First-principles data

Compound & Space group & System & experiment & Method & Remark & Result \\
\hline
LaBiAl$_{2}$O$_{6}$ & R32 & (0001) in-plane biaxial strain of +2% & - & PBEsol & - & strain normal to the (0001) plane -1.011 % \\
Mo$_{2}$CoNiP$_{2}$ & P$\bar{6}$2m & pressurized to 3 GPa & - & RPBE & - & density of states within about 0.4 eV of the Fermi level 0.633 states/eV per atom \\
Co2IrNiAs2 & P-62m & - & - & LDA & - & net moment 0.15 μB/atom \\
tetragonal HfO$_{2}$ & - & uniaxial [001] strain of +1.2% & unstrained HfO2 (monoclinic, P21/c): band gap 5.7 eV & AM05 & - & calculated band gap 4.63 eV \\
Zr$_{2}$CrSi$_{6}$ & C222 & (100) in-plane biaxial strain of -2.4% & - & PBE & - & longest distance from Zr to its first shell of neighbours 3.260 Å; strain normal to the (100) plane 1.273 % \\
B27 TiSi & - & uniaxial [100] strain of -3.6% & unstrained TiSi (Pnma): band gap 0 eV (metallic, no gap) & r2SCAN & - & calculated band gap 0.00 eV \\
CaZrPd$_{2}$Pb & Cmmm & pressurized to 2 GPa & - & PBEsol & - & lattice constant a 10.52 Å; lattice constant b 10.98 Å; lattice constant c 3.493 Å; density 9.073 g/cm³; mean distance to the nearest neighbour 2.782 Å; shortest distance from Pb to its first shell of neighbours 2.989 Å \\
PbSnTe2 & P4/mmm & +2.4% uniaxial strain along [001] & - & WC & - & volume 32.9 Å³/atom \\
spinel CuCo$_{2}$S$_{4}$ & - & pressurized to 2.5 GPa & CuCo2S4 (carrollite, Fd-3m) at ambient pressure: density 4.83 g/cm³ (calculated from X-ray cell); CuCo2S4 (spinel, Fd-3m) at ambient pressure: a = 9.461 Å & PBEsol & - & lattice constant a 9.272 Å; density 5.160 g/cm³; mean distance to the nearest neighbour 2.207 Å; shortest distance from Co to its first shell of neighbours 2.210 Å; longest distance from Co to its first shell of neighbours 2.210 Å; change in volume -1.772 % \\
Nb$_{2}$Mo$_{3}$Co$_{2}$Si & Ibam & - & - & PBE & - & energy of formation -0.14 eV/atom \\
wurtzite SiC & - & under biaxial strain of +1.5% in the (0001) plane, other dimensions fixed & - & Vashishta (force field) & - & energy relative to the unstrained cell 7.744 meV/atom; mean in-plane stress, positive in tension 7.787 GPa \\
TiReSe$_{4}$ & P$\bar{6}$m2 & same cell size and shape as WReSe$_{4}$ & - & PBE+D3(BJ) & doubtful & net moment 0.06 μB/atom \\
NiAsO$_{3}$ & R3c & - & - & SevenNet-l3i5 (machine-learned potential) & not the ground state & elastic constant C44 30.33 GPa; highest zone-centre vibration of the computed cell 613.3 cm⁻¹; Poisson's ratio (Hill average) 0.379; longitudinal speed of sound in a polycrystal 6.244 km/s; transverse speed of sound in a polycrystal 2.758 km/s; elastic Debye temperature 415.1 K \\
ZrSnS$_{2}$Se$_{2}$ & - & sheet & - & PBEsol & - & lattice constant a 3.685 Å; lattice constant b 6.544 Å; mean distance to the nearest neighbour 2.606 Å; height between the outermost atoms 3.234 Å; shortest distance from S to its first shell of neighbours 2.550 Å; longest distance from S to its first shell of neighbours 2.645 Å \\
W$_{3}$Co$_{3}$Ge$_{2}$Si & P$\bar{6}$2m & - & - & PET-OMat-S (machine-learned potential) & - & energy of formation -0.07 eV/atom \\
coesite (SiO$_{2}$) & - & (001) in-plane biaxial strain of -3% & - & PBEsol & - & lowest optical phonon at the zone centre (negative if imaginary) 83.00 cm⁻¹ \\
LiCoNiF$_{6}$ & P4$_{2}$nm & - & - & r2SCAN & - & largest spin moment on one atom 3.200 μB \\
Ge2C3 & R3m & - & - & r2SCAN+rVV10 & - & volume 11.1 Å³/atom \\
GaSc$_{2}$Al$_{3}$N$_{6}$ & Amm2 & - & - & PET-OMAD-S+D3(BJ) (machine-learned potential) & - & lowest optical phonon at the zone centre (negative if imaginary) 177.3 cm⁻¹ \\
AlB$_{5}$N$_{6}$ & Amm2 & pressurized to 1 GPa & - & GFN1-xTB (tight binding) & doubtful & hole mass (harmonic mean over directions) 1.801 m_e \\
TaIrO$_{4}$ & P2$_{1}$/c & - & - & PBEsol & - & mean distance from the Ir site to its 6 nearest neighbours 2.044 Å \\
stannite Cu$_{2}$ZnGeSe$_{4}$ & - & pressurized to 6 GPa & Cu2ZnGeSe4 (I-42m) at ambient pressure: volume 21.73 Å³/atom (diffraction) & LDA & - & volume 20.1 Å³/atom \\
ordered Sn$_{0.5}$Si$_{0.5}$O$_{2}$ & F$\bar{4}$3m & same cell size and shape as TiSiO$_{4}$ & - & HSE06 & - & calculated band gap 5.63 eV \\
HfTi$_{2}$N$_{3}$ & Immm & uniaxial [100] strain of +1.2% & - & PBE & - & volume 10.5 Å³/atom \\